First-principles data

1. monoclinic TiSi2O6 in C2, +1.5% biaxial strain in the (001) plane, other dimensions held: PW91 calculated band gap 4.03 eV
2. WNbSiGe in Pmm2: DFT-r2SCAN calculated band gap 0.00 eV
3. trigonal PbNbCSn in P3m1: DFT (LDA) calculated band gap 0.00 eV
4. rhombohedral TiZrC2 in R-3m: DFT-PBE calculated band gap 0.00 eV
5. orthorhombic In3PdNi2 in Cmmm, at 6 GPa: DFT-PBEsol calculated band gap 0.00 eV
6. trigonal ZnPbSe2 in P3m1, at 2 GPa: DFT-PBEsol calculated band gap 0.34 eV
7. CoGa3 in P42/mnm: DFT-PBEsol calculated band gap 0.00 eV; vs expt.: band gap = 0 eV (tetragonal, a metal, no gap)
8. monoclinic Pt2PdTiSi3Ge in Pm, -2.25% uniaxial strain along [001], other dimensions held: BLYP calculated band gap 0.00 eV
9. columbite TiO2: DFT-HSE06 calculated band gap 4.19 eV; vs expt.: TiO2 (Pbcn): band gap = 3.18 eV (powder, nanostructure, valence-loss EELS and UV-VIS diffuse reflectance)
10. bcc Co: WC calculated band gap 0.00 eV; vs expt.: Co (phase not stated): band gap = 0 eV (a metal, no gap)
11. α-Si3N4, -1.5% uniaxial strain along [0001]: DFT-PBEsol calculated band gap 4.35 eV; vs expt.: unstrained Si3N4 (P31c): optical gap = 5.6 eV (powder, diffuse reflectance edge)
12. cadmium thiogallate (Ga2CdS4): HSE06@PBE calculated band gap 3.17 eV; vs expt.: band gap = 3.54 eV (photoconductivity response)